Crystal & Space group & Case & Method & Remark & Result & experiment \\
\hline
tetragonal copper oxide CuO & P4$_2$/mmc & pressure: 2 GPa & DFT (PBE) & - & mean atomic volume 11 A^3/atom & CuO (C2/c) at ambient pressure: volume = 9.85 Å³/atom (diffraction) \\
ZnGaAlS4 & I-4 & - & PET-MAD-S 1.6+D3(BJ) (machine-learned potential) & - & formation enthalpy -1.1 eV/atom & - \\
orthorhombic O$_4$SiSn & Cmmm & - & DFT (PBEsol) & without LO-TO splitting & top zone-centre optical mode 826 cm⁻¹ & - \\
CsTlTiF6 & P3m1 & -1% uniaxial strain along [11-20] & DFT (PBE) & doubtful & hole conductivity effective mass (directional harmonic mean) 2.682 m₀ & - \\
tetragonal NaW$_7$ intermetallic & P$\bar{4}$m2 & +3% biaxial (110) strain at constant perpendicular cell length & DFT (PBE) & - & nearest-neighbor distance averaged over all atoms 2.649 angstrom; shortest Na–neighbor distance in the first coordination shell 2.648 angstrom; distance from sodium to the furthest atom in its first coordination sphere 3.191 angstrom & - \\
orthorhombic silver zinc fluoride AgZnF$_3$ & Cmcm & pressure: 16 GPa & DFT (PBE) & - & mean atomic volume 11 A^3/atom & AgZnF3 (Pm-3m) at ambient pressure: volume = 11.77 Å³/atom (diffraction) \\
monoclinic GeSiTi$_2$ & C2/m & -1.2% (010) biaxial strain & WC & - & theoretical energy gap 0.0 eV & - \\
tetragonal potassium manganese antimonide KMnSb & P4/nmm & - & hybrid DFT (HSE06) & - & theoretical min. direct gap 1.834 eV; largest atomic spin magnetic moment 4.273 μ_B & ordered moment = 4.1 μB (powder, for Mn, 11 K, neutron diffraction) \\
YLuTa2O8 & P2 & +1.2% biaxial strain in the (010) plane & DFT (r2SCAN) & - & CBM effective mass 1.90 m₀ & - \\
monoclinic tantalum hafnium tungsten carbide Ta$_2$HfW$_2$C$_5$ & C2/m & - & PET-OMAD-S (machine-learned potential) & - & formation enthalpy -0.4 eV/atom & - \\
Sn7Si & P-43m & - & MACE-MPA-0 (machine-learned potential) & - & formation enthalpy 0.1 eV/atom & - \\
Bi2TiAlO6 & #123 & - & vdW-DF-cx & - & mean atomic volume 12 A^3/atom & - \\